DFT results

At the r2SCAN+rVV10 level, BiRhPu (Pnma) shows a calculated band gap of 0.0 eV. According to DD-RSH-CAM with spin-orbit coupling, chalcopyrite ZnGeP2 (I-42d) has a calculated band gap of 1.9 eV. Measurements on it find a band gap of 2.2 eV (chalcopyrite, 0 K, direct). According to r2SCAN, Ag3BiTe3 (R-3) has a volume of 29 Å³/atom. At the HSEsol level, Ta8SnZn15N24 (P1) shows a calculated band gap of 1.5 eV. At the r2SCAN level, NaGdHgF6 (P3) shows a formation energy of -3.2 eV/atom. According to r2SCAN, ordered CuGaTe0.5S1.5 (C2) has a formation energy of -0.6 eV/atom. At the r2SCAN level, Cr2Ti3Ge3 (P63/mcm) shows a net magnetic moment of 0.0 μB/atom. According to r2SCAN, Sc2O (R-3m) has a volume of 16 Å³/atom. At the r2SCAN level, Ag5Sr (P6/mmm) shows a formation energy of -0.2 eV/atom. At the r2SCAN+rVV10 level, Sb2Te3 (P-3m1) (no spin) shows a density of 6.23 g/cm³ and a cohesive energy of 2.75 eV/atom. When Sb2Te3 (R-3m) is measured, the cohesive energy is 2.53 eV per atom (heats of formation). When Sb2Te3 (rhombohedral, R-3m) is measured, the density is 6.5 g/cm³. At the r2SCAN+rVV10 level, ordered LaTe0.75S0.25 (R-3m) shows a density of 6.40 g/cm³, an energy above competing phases of 16 meV/atom, a cohesive energy of 5.42 eV/atom and a states at Fermi level of 0.55 per eV per atom. According to r2SCAN, a (111)-oriented IrMo3Ta4 surface (Pmmm) has a work function of 4.2 eV. At the DD-RSH-CAM with spin-orbit coupling level, NbAgK2S4 (Fddd) shows a calculated excess of the least direct gap over the band gap by DD-RSH-CAM of 0.00 eV. According to r2SCAN, ZrCoAs (Pnma) has a volume of 15 Å³/atom. According to RPBE, a (100)-oriented Bi3Pt2Sb surface (P21) (slab: large) has an adsorption energy of H by RPBE of 0.11 eV, an adsorption energy of CO by RPBE of -0.60 eV and an adsorption energy of H less that of CO by RPBE of 0.71 eV. At the LDA against the same mixture relaxed again level, ordered ZrSn0.125Si0.875 (P-1) (compare: mixture) shows an energy in LDA above the mixture of its competing phases of 50 meV per atom. According to r2SCAN+rVV10, Nb10C7 (C2/m) has a bulk modulus of 242 GPa. At the r2SCAN level, Dy2CaTe4 (P2/m) (remark: 4f moments left out) shows a net magnetic moment of 0.0 μB/atom. At the r2SCAN level, AlCu2Ni3 (P-3m1) shows a root-mean-square Fermi velocity of 3.16 10⁵ m/s, a plasma frequency along a of 3.59 eV, a plasma frequency along b of 3.59 eV and a plasma frequency along c of 4.05 eV. According to r2SCAN, the (021) surface of Pb8BiIn15O40 (Cm) has a surface energy of 0.7 J/m2. At the r2SCAN level, zinc blende PtN shows a volume of 13 Å³/atom. At the r2SCAN level, Mn2FeC6N6 (P-31m) shows a formation energy of 0.0 eV/atom. According to r2SCAN, a (001)-oriented Rh3Zr2Ca surface (P4/mmm) has an adsorption energy of H2O by r2SCAN of -0.79 eV, an adsorption energy of NH3 by r2SCAN of -0.64 eV and an adsorption energy of H2O less that of NH3 by r2SCAN of -0.154 eV. According to r2SCAN-L, C49-TiSi2 has a calculated band gap of 0.0 eV. In the lab, TiSi2 (Cmcm) shows a band gap of 0 eV (C49, metallic, no gap). According to r2SCAN, the (0001) surface of K3Ta3O6(BO3)2 (P-62m) has a surface energy of 0.7 J/m2. At the a hydrogen-like model (on r2SCAN's band mass) level, interstitial Be in c-Zr3N4 (I-43d) (remark: a hydrogen-like estimate) shows a defect's donor level, below the conduction-band bottom of 0.00 eV and a defect's deepest level, from the nearer band edge of 0.01 eV. At the r2SCAN+rVV10 level, wurtz-kesterite ZnCu2SiSe4 shows a density of 5.33 g/cm³, an energy above competing phases of 0 meV/atom and a cohesive energy of 3.67 eV/atom. In experiments on ZnCu2SiSe4 (orthorhombic, Pmn21), the density is 5.22 g/cm³. At the r2SCANh level, Zn18CdMg17Se18S18 (P3m1) shows a net magnetic moment of 0.0 μB/atom. At the HSE06 level, Nd2BaS4 (I-42d) shows a density of 5.35 g/cm³ and an energy above competing phases of 56 meV/atom. Experimentally, Nd2BaS4 (CaFe2O4 type, Pnma) has a density of 4.83 g/cm³ (X-ray density). According to HSE06, TeO3 (R-3c) has a calculated band gap of 3.0 eV. Experimentally, it has a band gap of 3.1 eV (reanalysis of a published diffuse reflectance spectrum). According to r2SCAN, a (103)-oriented TiAlLiO4 surface (Imma) (remark: may be polar) has a surface energy of 1.5 J/m2. At the r2SCAN level, a (01-18)-oriented TaZr3C2N2 surface (R-3m) (remark: on (01−18), with the saddle 0.49 eV below the gas) shows a barrier to splitting gaseous H2O in r2SCAN of 0.00 eV.